cubic Hf3N4 by HSE06 -> electron effective mass m* 0.37 m_0
RbLiHgTe2 (space group I-4m2) by r²SCAN (remark: doubtful) -> εs 14
CuPN2 (space group I-42d), -1.2% biaxial strain in the (001) plane by HSE06 -> lattice parameter a 4.429 Å, c lattice constant 7.715 Å, density 5.379 g/cc, mean nearest-neighbour distance 1.750 Å, min. Cu–1NN distance 2.096 Å, distance from Cu to its farthest first-shell neighbor 2.096 Å; vs experiment: unstrained CuPN2 (I-42d): a = 4.503, c = 7.616 Å (powder X-ray diffraction)
ordered Mg0.5Zn0.5O (space group C2/m, monoclinic), -1.5% biaxial strain in the (001) plane by HSE06 -> theoretical electronic band gap 4.1 eV; vs experiment: Mg0.5Zn0.5O (alloy): band gap 4.5 eV (film, metastable solid solution)
ScCu2Si2 (space group I4/mmm), at 16 GPa by r²SCAN -> density of states within about 0.2 eV of the Fermi energy 0.201 states/eV per atom
Sn2Pd4MgSr (space group R-3m, rhombohedral) by SevenNet-l3i5 (machine-learned potential) -> B0 73 GPa
C23H6F10O2S2 (space group P-1), at 2 GPa by HISS (remark: doubtful) -> electron effective mass m* 4.13 m_0
MoLiKO4 (space group I-4, tetragonal) by PBEsol -> enthalpy of formation -2.1 eV atom⁻¹